With SevenNet-l3i5 (machine-learned potential), we obtain for rhombohedral Mn₂O₃ (manganese sesquioxide) (R3̄, #148) (-1% biaxial strain in the (0001) plane) (remark: doubtful) a mean atomic volume of 10 A^3/atom. In experiments on unstrained Mn2O3 (R-3), the volume is 9.87 Å³/atom (diffraction). Calculations on trigonal Hg₃S₅Se₃Zn₅ (P3m1, #156) with PBEsol yield a mean atomic volume of 23 A^3/atom. Calculations on orthorhombic Au₂GeSe₃ (Cmc2₁, #36) (+1.5% biaxial strain in the (100) plane) with r²SCAN+D3(BJ) yield a mean atomic volume of 26 A^3/atom. Calculations on monoclinic CrN₆Ru₃Ta₂ (C2/m, #12) with BEEF-vdW yield a mean atomic volume of 10 A^3/atom. Calculations on KAgCrO3 (Cmcm) with PBE+U yield a mean atomic volume of 15 A^3/atom. With PBEsol, we obtain for tetragonal Ag₂Si₂Sr (I4/mmm, #139) (+1% biaxial strain in the (001) plane) a mean atomic volume of 20 A^3/atom. In experiments on unstrained Ag2Si2Sr (I4/mmm), the volume is 20.11 Å³/atom (diffraction). With r2SCAN, we obtain for monoclinic F₅Ni₂ (C2/c, #15) a mean atomic volume of 11 A^3/atom. With r2SCAN, we obtain for rock-salt VN (Fm-3m) (at 12 GPa) a mean atomic volume of 8 A^3/atom. Measurements on VN (Fm-3m) at ambient pressure find a volume of 8.82 Å³/atom (293 K, diffraction). Calculations on trigonal IrLiS₂ (P3̄m1, #164) with MACE-MPA-0+D3(BJ) (machine-learned potential) yield a mean atomic volume of 15 A^3/atom. Calculations on rhombohedral Lu₂NaNbO₆ (R3, #146) (R3 order with 100% unlike pairs) with MACE-MPA-0 (machine-learned potential) yield a mean atomic volume of 13 A^3/atom. With PBEsol, we obtain for tetragonal Si₄Ta₅V (P4/m, #83) a mean atomic volume of 15 A^3/atom. With mBEEF, we obtain for tetragonal FeSi₂Ta₂ (P4/mbm, #127) (at 2 GPa) a mean atomic volume of 14 A^3/atom.